1. Ca2InTaO6 in I4/m, on the lattice of Sr2InTaO6: DFT (PBEsol) (remark: doubtful) mean electron effective mass 0.40 electron masses
2. hexagonal V3Cu2S6Te in #189: rSCAN (remark: doubtful: it includes the strain energy of another functional's geometry) formation energy -0.8 eV per atom
3. Nb4CN2 in I4/mmm, -0.75% biaxial strain in the (001) plane: r2SCAN meta-GGA strain normal to the (001) plane 0.387 %
4. monoclinic La4Y2O9 (lanthanum yttrium oxide) in #12, -2.25% biaxial strain in the (100) plane: r2SCAN meta-GGA hole mass (harmonic mean over directions) 1.499 m_e, energy relative to the unstrained cell 9.456 meV/atom, mean in-plane stress, positive in tension -4.536 GPa
5. SrRuO3 in C2/m, -1% biaxial strain in the (100) plane: DFT (PBE) longest distance from Ru to its first shell of neighbours 2.025 Å, strain normal to the (100) plane 1.695 %
6. rhombohedral intermetallic RuNi2AgAl4 in #166, +1.2% biaxial strain in the (0001) plane: DFT (PBE) volume 14 Å³ per atom
7. monoclinic Sc4N3F3 in #5: DFT (PBEsol) shortest distance from N to its first shell of neighbours 2.024 Å, longest distance from N to its first shell of neighbours 2.270 Å
8. TiMo in Cmmm: AM05 lowest optical phonon at the zone centre (negative if imaginary) 177.4 cm⁻¹
9. monoclinic NbSbO5 in #9: MACE-MPA-0 (machine-learned potential) shear modulus (Hill average) 68.01 GPa, Young's modulus (Hill average) 169.9 GPa, Poisson's ratio (Hill average) 0.249, longitudinal speed of sound in a polycrystal 6.012 km/s, transverse speed of sound in a polycrystal 3.474 km/s, elastic Debye temperature 496.0 K
10. tetragonal Al2Ga4P3Sb3 in #115, P-4m2 order with 44% unlike pairs: MACE-MPA-0+D3(BJ) (machine-learned potential) formation energy -0.2 eV per atom
11. monoclinic GaAlN2 (gallium aluminum nitride) in #12: HSE06@PBE computed smallest direct gap 3.462 eV
12. trigonal BiSrSbO6 in #149: DFT (PBEsol) static dielectric constant 10
13. double perovskite FeCrLa2O6 in #148, +3% uniaxial strain along [1-100]: HSE06 hybrid DFT net magnetic moment 0.2 μB per atom
14. CuPt-ordered InGaP2 in R3m, +3% biaxial strain in the (0001) plane: DFT (PBEsol) (remark: without LO-TO splitting) highest zone-center phonon frequency 343 cm⁻¹ [expt.: unstrained InGaP2 (alloy, F-43m): highest zone-centre phonon 372 cm⁻¹ (infrared transmission)]
15. orthorhombic intermetallic Ti4AgCu3 in #38, +2% biaxial strain in the (001) plane, other dimensions held: PET-MAD-S 1.6 (machine-learned potential) energy relative to the unstrained cell 9.632 meV/atom, mean in-plane stress, positive in tension 5.022 GPa
16. tetragonal intermetallic NiAl7 in #139, +3.6% biaxial strain in the (001) plane: MEAM (force field) lowest optical phonon at the zone centre (negative if imaginary) 118.8 cm⁻¹